DFT results

Calculations on PaTe3 [P21/m, No. 11] with vdW-DF3-opt2 yield a volume of 31.5 Å^3/atom.

With DFT (r2SCAN), we obtain for Ti3Ta3N7 [R3, No. 146] a volume of 10.6 Å^3/atom.

With hybrid DFT (HSE06), we obtain for Cs2WO3(TeO3) [Pnma, No. 62] a volume of 20.7 Å^3/atom.

Calculations on orthorhombic ZnGeN2 with hybrid DFT (HSE06) yield a volume of 11.4 Å^3/atom. In the lab, it shows a volume of 11.40 Å³/atom (diffraction).

Calculations on Hf3ReRh2 [P4/mmm, No. 123] with DFT (r2SCAN) yield a volume of 17.2 Å^3/atom.

With r2SCAN+rVV10, we obtain for CdScTe [P4/nmm] a volume of 24.3 Å^3/atom.

Calculations on Mg5Ge2N6 [Pmma, No. 51] with hybrid DFT (HSE06) yield a volume of 11.8 Å^3/atom.

With r2SCAN+U+rVV10, we obtain for Ni6CrO8 [Fm-3m] a volume of 9.6 Å^3/atom.

With DFT (r2SCAN), we obtain for PrRe4Si2 [Cmmm, No. 65] a volume of 17.2 Å^3/atom.

Calculations on Bi2MnFeO6 [P1, No. 1] with hybrid DFT (HSE06) yield a volume of 12.7 Å^3/atom.

Calculations on Tl2PtSe2 [Pbam, No. 55] with r2SCAN+rVV10 yield a volume of 25.8 Å^3/atom.

With DFT (r2SCAN), we obtain for SrScCrO4 [Pnma, No. 62] a volume of 11.7 Å^3/atom.

Calculations on HfTa4Fe6Sb5 [I-4, No. 82] with DFT (r2SCAN) yield a volume of 16.7 Å^3/atom.

With DFT (r2SCAN), we obtain for LaTh2CuAs4 [I-42d] a volume of 24.0 Å^3/atom.

With DFT (PBEsol), we obtain for Na2TaN2 [P-3m1] a volume of 15.0 Å^3/atom.

With r2SCAN+rVV10, we obtain for Nb3F8 [P-3m1] a volume of 13.5 Å^3/atom.